First-principles data

When SnGeTe2 in R3m (+2% biaxial strain in the (0001) plane) is calculated with PBEsol, the lattice strain perpendicular to the (0001) planes is -2.047 %.

When GeSi$_{2}$N$_{4}$ in Pm ((100) plane strained biaxially by -3%, remaining dimensions unchanged) is calculated with HSE06@PBE, the calculated electronic band gap is 5.8 eV.

When a sheet of CrMoO6 (+0.5% biaxial strain in its plane) is calculated with HSE06, the calculated electronic band gap is 2.5 eV.

We ran PBE on GeSi3 in R3m (remark: without LO-TO splitting) and found that its top zone-centre optical mode is 482 cm⁻¹. In the lab, Si0.75Ge0.25 (diamond-type random alloy, Fd-3m) shows a highest zone-centre phonon of 502 cm⁻¹ (film, 300 K, Raman scattering).

When HfSi in Cmmm is calculated with revPBE, the mean density of states in a window of roughly ±0.2 eV centred on E$_{F}$ is 0.479 states/eV per atom and the Fermi velocity averaged over the Fermi surface is 5.096 10⁵ m/s.

We ran PBE on Nb$_{2}$ZrMoO$_{8}$ in Pmm2 (+3% strain along the [010] axis, no transverse cell relaxation) and found that its mean density of states in a window of roughly ±0.4 eV centred on E$_{F}$ is 0.801 states/eV per atom.

We ran LDA on InAlSb2 in P3m1 (-1.5% biaxial strain in the (0001) plane, other dimensions held) and found that its m$_{e}$* is 0.04 m_0.

When Ga$_{5}$As$_{4}$Sb in R3m (+2.4% [0001] uniaxial strain) is calculated with PET-OMat-S (machine-learned potential), the ΔE vs. the undeformed cell is 4.555 meV atom⁻¹ and the uniaxial stress σ (positive in tension) is 2.430 GPa.

We ran PBEsol on SMoO$_{6}$ in P4/n and found that its ρ$_{calc}$ is 3.772 g/cm³, its average nearest-neighbor distance is 1.587 Å, its a is 4.774 Å, its lattice constant c is 8.654 Å and its avg. NN distance at the S site (5 neighbors) is 1.579 Å.

We ran PET-MAD-S 1.6 (machine-learned potential) on Li$_{2}$AgSn in F-43m and found that its average volume per atom is 17 Å^3/atom. Experimentally, Li2AgSn (F-43m) has a volume of 17.58 Å³/atom (diffraction).

We ran PBEsol on a sheet of In6TeS5 (+1.5% uniaxial strain along a shortest lattice vector, other dimensions held) (remark: doubtful) and found that its directionally averaged hole effective mass (harmonic mean) is 4.564 m_0.

We ran PBE on BaCaYBiO$_{6}$ in F-43m and found that its average volume per atom is 16 Å^3/atom.